In experiments on GeO2 (rutile-type, P42/mnm), the highest zone-centre phonon is 873 cm⁻¹ (300 K, micro-Raman spectroscopy). When germanium dioxide in Ama2 is calculated with r²SCAN (remark: without LO-TO splitting), the highest zone-center phonon frequency is 952 cm-1.
We ran r²SCAN on PbCu2O3 in Cmmm (remark: without LO-TO splitting) and found that its highest zone-center phonon frequency is 578 cm-1.
When CsNa2Bi in Pmmn is calculated with HSE06 (remark: without LO-TO splitting), the highest zone-center phonon frequency is 181 cm-1.
We ran HISS on WPt2 in Immm (remark: without LO-TO splitting) and found that its highest zone-center phonon frequency is 200 cm-1.
When NaLiCdO2 in C2/m is calculated with r²SCAN (remark: without LO-TO splitting), the highest zone-center phonon frequency is 559 cm-1.
When Hf2TaTi3N6 in R32 is calculated with SevenNet-l3i5 (machine-learned potential) (remark: without LO-TO splitting), the highest zone-center phonon frequency is 661 cm-1.
When ZrNbSn in I4/mmm (+3% biaxial strain parallel to (110)) is calculated with PBEsol (remark: without LO-TO splitting), the highest zone-center phonon frequency is 233 cm-1.
When KAlSe2O8 in C2/m is calculated with SevenNet-0 (machine-learned potential) (remark: without LO-TO splitting), the highest zone-center phonon frequency is 920 cm-1.
We ran r²SCAN on Ni4Mg3In5 in P-43m (remark: without LO-TO splitting) and found that its highest zone-center phonon frequency is 242 cm-1.
When Ta2WCN2 in Pm is calculated with PET-OMAD-S (machine-learned potential) (remark: without LO-TO splitting), the highest zone-center phonon frequency is 756 cm-1.
When ordered Mg0.6Zn0.4S0.2Te0.8 in Cm is calculated with PBEsol (remark: without LO-TO splitting), the highest zone-center phonon frequency is 323 cm-1.
When TiMo2Ga in P4/mmm is calculated with PET-OMat-S (machine-learned potential) (remark: without LO-TO splitting), the highest zone-center phonon frequency is 312 cm-1.
When ordered PbS0.25Se0.75 in R3m is calculated with r²SCAN (remark: without LO-TO splitting), the highest zone-center phonon frequency is 247 cm-1.
When RuGe2 in C2/m (under 15 GPa pressure) is calculated with PET-OMAD-S (machine-learned potential) (remark: without LO-TO splitting), the highest zone-center phonon frequency is 380 cm-1.
When Ti3In in I4/mmm is calculated with HSE06 (remark: without LO-TO splitting), the highest zone-center phonon frequency is 283 cm-1.
When gallium niobate in C2/m is calculated with r²SCAN (remark: without LO-TO splitting), the highest zone-center phonon frequency is 919 cm-1.